Compound	Symmetry	Case	expt.	Theory	Remark	Result
LiRhO2	Fd-3m	-	-	PET-OMat-S (machine-learned potential)	without LO-TO splitting	highest-frequency Γ mode without LO–TO splitting 503 cm^-1
Co2AlGa	Fm-3m	-	-	DFT (PBEsol)	-	bulk elastic modulus 199 GPa
rhombohedral BVC2	#160	-	-	DFT (PBE)	-	heat of formation 0.40 eV atom⁻¹
monoclinic GeSiN2O	#8	(001) biaxial strain, ε_∥ = +2%, ε_⊥ = 0	-	HSE06@PBE	-	theoretical energy band gap 4.86 eV
tetragonal ordered Hf0.25Zr0.75Se2	#121	-	-	HSEsol	-	theoretical smallest valence-to-conduction band gap at the same k-point 1.391 eV
rhombohedral Li7TaS6	#146	-	-	DFT (PBE)	doubtful: it includes the strain energy of another functional's geometry	heat of formation -1.22 eV atom⁻¹
trigonal ordered In0.5Ga0.5P	#156	-	In0.5Ga0.5P (alloy, F-43m): band gap 1.98 eV	HSE06@PBE	-	theoretical smallest valence-to-conduction band gap at the same k-point 1.295 eV
NaOH	Pbcm	-	NaOH (P21/m): volume 10.98 Å³/atom (diffraction)	RPBE	-	volume per atom 10.8 Å³ per atom
GePb4C5	R3m	-	-	DFT (PBEsol)	-	heat of formation 1.12 eV atom⁻¹
tetragonal NaPb	#123	-	NaPb (I41/acd): volume 31.04 Å³/atom (diffraction)	DFT (r2SCAN)	-	volume per atom 27.8 Å³ per atom
Pb2TiTaO6	P4/mmm	-0.5% uniaxial strain along [100]	-	DFT (PBEsol)	-	unit cell dimension c 7.997 Å; ρ 9.683 g/cm^3; mean NN distance 2.131 Å; distance from lead to the closest atom in its first coordination shell 2.688 Å; distance from Pb to its farthest first-shell neighbor 2.961 Å; ⟨ε_⊥⟩ 0.126 %
rhombohedral AlBN2	#160	(0001) biaxial strain, ε = -2%	-	HSE06@PBE	-	theoretical smallest valence-to-conduction band gap at the same k-point 5.368 eV
tetragonal PtPdAu6	#123	(001) biaxial strain, ε = -2.4%	-	DFT (PBE)	-	unit-cell parameter a 4.014 Å; unit cell dimension c 8.505 Å; ρ 17.97 g/cm^3; mean NN distance 2.838 Å; distance from platinum to the closest atom in its first coordination shell 2.838 Å; distance from Pt to its farthest first-shell neighbor 2.929 Å
orthorhombic InAg3O2	#64	-	-	MS2	-	N(E) within ~0.4 eV of E_F 0.120 states/eV per atom
K5AgS3	P-62m	+1.5% biaxial strain in the (0001) plane	-	DFT (PBE)	-	strain perpendicular to the (0001) plane -0.018 %
hexagonal In2GaAlS6	#187	pressure: 2 GPa	-	DFT (r2SCAN)	-	volume per atom 20.4 Å³ per atom
orthorhombic FeNiB	#69	(100) biaxial strain, ε = -1%	-	DFT (PBEsol)	-	theoretical energy band gap 0.00 eV
orthorhombic Ag2O3	#43	under uniaxial strain of +2.4% in the [001] direction, other dimensions fixed	-	DFT (PBE)	-	m_e* 1.05 m0
tetragonal RuNiGeSi	#99	-	-	DFT (PBE)	-	volume per atom 12.9 Å³ per atom
tetragonal Mo2ZrCN2	#139	-	-	PET-OMat-S (machine-learned potential)	-	heat of formation -0.47 eV atom⁻¹
trigonal Ga2AlP2As	#156	-	-	DFT (PBEsol)	-	hole effective mass (harmonic mean over directions) 0.224 m0; VRH shear modulus G 47.44 GPa; Hill Young's modulus E_H 118.8 GPa; single-crystal elastic constant C11 151.2 GPa; single-crystal elastic constant C12 47.95 GPa
tetragonal Pb2GaNbO6	#123	-	-	HSE06@PBE	-	theoretical smallest valence-to-conduction band gap at the same k-point 2.852 eV
orthorhombic Ga4PAs2Sb	#38	-	-	vdW-DF-cx	-	theoretical energy band gap 0.00 eV
GeTiCSn	P3m1	-	-	LAK	doubtful: it includes the strain energy of another functional's geometry	heat of formation 0.55 eV atom⁻¹
monoclinic ordered PtS0.5Se1.5	#11	under uniaxial strain of -1% in the [001] direction	-	GFN1-xTB (tight binding)	doubtful: it relaxed to a cell whose proportions differ from the given one's by over 8%	volume per atom 19.1 Å³ per atom
tetragonal Li2Be2CTe	#99	-	-	DFT (PBE)	doubtful: the cell is unstable against strain in DFT	single-crystal elastic constant C11 153.5 GPa; single-crystal elastic constant C12 51.02 GPa; single-crystal elastic constant C13 15.86 GPa; single-crystal elastic constant C33 71.89 GPa; single-crystal elastic constant C44 -21.63 GPa
trigonal Mn2BiBr	#156	-	-	PBE+U	-	largest atomic spin magnetic moment 4.522 μ_B
stannite Cu2CdSnSe4	-	(001) biaxial strain, ε = -1.6%	unstrained Cu2CdSnSe4 (I-42m): volume 24.26 Å³/atom (diffraction)	DFT (r2SCAN)	-	volume per atom 24.3 Å³ per atom
tetragonal MnCoNi6	#123	-	-	WC	-	magnetization M 1.14 Bohr magnetons per atom
hexagonal RhCo	#187	-	-	DFT-LDA	doubtful	volume per atom 11.9 Å³ per atom
α-GeTe	R3m	-	shear modulus 20 GPa (resonant ultrasound spectroscopy at room temperature), Young's modulus 58.5 GPa (rhombohedral, ceramic, 300 K, derived from ultrasonic sound velocities)	DFT (PBEsol)	-	VRH shear modulus G 30.30 GPa; Hill Young's modulus E_H 73.00 GPa; single-crystal elastic constant C11 99.98 GPa; single-crystal elastic constant C12 18.45 GPa; single-crystal elastic constant C13 24.12 GPa
Na2TaNbO6	R3	-	-	DFT (PBE)	doubtful	hole effective mass (harmonic mean over directions) 4.687 m0